Calculated properties

## HfZrS2Se2 (space group P-3m1), +3% uniaxial strain along [1-100]
HSE06@PBE results
calculated band gap E_g: 1.00 eV

## Pb3HfTi2O9 (space group Cmmm)
AM05 results
remark: doubtful
harmonic mean of the directional hole effective masses: 0.478 m_e

## Li4In2GaBi (space group R-3m)
DFT (PBEsol) results
a-axis length: 4.724 angstrom
unit-cell edge length c: 23.61 angstrom
ρ: 5.854 g/cc
avg. NN distance r_NN: 2.819 angstrom

## Zn3CTe (space group Pmmm)
DFT (PBEsol) results
density of states within about 0.2 eV of the Fermi energy: 0.219 states/eV per atom

## SnSc2Te4 (space group I-4m2)
PET-OMAD-S (machine-learned potential) results
volume per atom: 29.9 Å^3/atom

## VCrCN (space group R3m), at a pressure of 5 GPa
DFT (PBE) results
volume per atom: 8.7 Å^3/atom

## HfTi2N2O (space group I4mm)
DFT (PBEsol) results
density of states within about 0.2 eV of the Fermi energy: 0.464 states/eV per atom
polycrystalline shear modulus in the Voigt-Reuss-Hill approximation: 132.8 GPa
polycrystalline Young's modulus (Hill): 340.4 GPa
elastic tensor component C11: 458.3 GPa
elastic tensor component C12: 236.7 GPa
elastic tensor component C13: 117.7 GPa

## SnGeSSe (space group Pmc21), +1% uniaxial strain along [001]
DFT-LDA results
energy difference ΔE with respect to the unstrained lattice: 0.486 meV per atom
axial stress under uniaxial loading (tensile positive): 0.674 GPa

## Cd4SSeTe2 (space group Pm)
PET-OMat-S (machine-learned potential) results
volume per atom: 32.0 Å^3/atom

## willemite-II silicon nitride (space group I-43d)
DFT (PBEsol) results
average electron effective mass: 0.73 m_e
measured: Si3N4 (amorphous): electron mass 0.5 m_e (film, approximate value)

## bismuth oxyselenide (space group I4/mmm)
PET-OMat-S (machine-learned potential) results
remark: without LO-TO splitting
highest-frequency Γ mode without LO–TO splitting: 415 cm⁻¹

## ordered Cd0.5Zn0.5S (space group P3m1), [0001] axis strained by -3.6%, remaining dimensions unchanged
DFT (PBE) results
energy difference ΔE with respect to the unstrained lattice: 11.54 meV per atom
axial stress under uniaxial loading (tensile positive): -4.334 GPa

## CoNi6Cu (space group P4/mmm), under uniaxial strain of -0.8% in the [001] direction
DFT (PBEsol) results
magnetic moment: 0.67 Bohr magnetons per atom

## ordered Mg0.5Cd0.5SnO3 (space group R3), at a pressure of 4 GPa
DFT (PBE) results
remark: without LO-TO splitting
highest-frequency Γ mode without LO–TO splitting: 613 cm⁻¹

## SrZrTe3 (space group P63/mmc), with the lattice vectors of BaZrTe3
PW91 results
remark: doubtful
density of states within about 0.2 eV of the Fermi energy: 0.413 states/eV per atom

## L11 NiCu
LAK results
remark: doubtful
density of states within about 0.2 eV of the Fermi energy: 0.716 states/eV per atom
spin polarization near the Fermi level: -57.48 %

## HfZrVN3 (space group P3m1)
r2SCAN meta-GGA results
remark: doubtful
ρ: 9.290 g/cc
avg. NN distance r_NN: 2.178 angstrom
a-axis length: 3.160 angstrom
unit-cell edge length c: 7.497 angstrom
avg. NN distance at the V site (6 neighbors): 2.156 angstrom

## TiPt3SSe7 (space group Pm), at a pressure of 2 GPa
PBE+D3(BJ) results
volume per atom: 19.3 Å^3/atom

## HfSnSiGeO8 (space group Imm2)
DFT (PBE) results
harmonic mean of the directional hole effective masses: 1.564 m_e

## germanium(IV) nitride (space group I-43d)
HSE06@PBE results
calculated band gap E_g: 3.32 eV

## Tl2In2IClBr2 (space group P4mm)
HSE06@PBE results
calculated direct band gap: 2.111 eV

## PbSiGe2 (space group R3m), [1-100] axis strained by -3%, remaining dimensions unchanged
DFT (PBEsol) results
avg. NN distance r_NN: 2.455 angstrom
min. Ge–1NN distance: 2.370 angstrom
d_max from Ge to its first coordination shell: 2.718 angstrom

## ordered Cd0.4Mg0.6S0.6Se0.4 (space group R3m)
r2SCAN meta-GGA results
volume per atom: 25.1 Å^3/atom

## LN (space group R3m)
DFT (PBE) results
remark: without LO-TO splitting
highest-frequency Γ mode without LO–TO splitting: 693 cm⁻¹
measured: LiNbO3 (R-3): highest zone-centre phonon 738 cm⁻¹ (powder, Raman scattering)

## HfZrO4 (space group Pc)
DFT (PBEsol) results
remark: doubtful
harmonic mean of the directional hole effective masses: 2.598 m_e

## K2NaCl3 (space group P-3m1), +1.5% biaxial strain in the (0001) plane
r2SCAN meta-GGA results
calculated direct band gap: 5.745 eV

## TaVO5 (space group Cmmm)
r2SCAN+rVV10 results
formation energy per atom: -2.52 eV per atom

## ordered MgS0.875Se0.125 (space group P3m1), under uniaxial strain of +0.5% in the [1-100] direction
SevenNet-l3i5 (machine-learned potential) results
energy difference ΔE with respect to the unstrained lattice: 0.100 meV per atom
axial stress under uniaxial loading (tensile positive): 0.273 GPa

## SrLi9Co2 (space group P6/mmm)
DFT (PBEsol) results
formation energy per atom: 0.30 eV per atom

## LaGa6 (space group P4/nbm)
DFT (PBE) results
remark: doubtful: it includes the strain energy of another functional's geometry
formation energy per atom: -0.35 eV per atom

## Ga3Al3N5As (space group Cm)
r2SCAN meta-GGA results
density of states within about 0.4 eV of the Fermi energy: 0.042 states/eV per atom

## CaMnN2 (space group P63/mmc), spins ferromagnetic
DFT (PBE) results
density of states within about 0.4 eV of the Fermi energy: 0.156 states/eV per atom
spin polarization near the Fermi level: 6.90 %
maximum spin magnetic moment on a single atom: 2.840 μ_B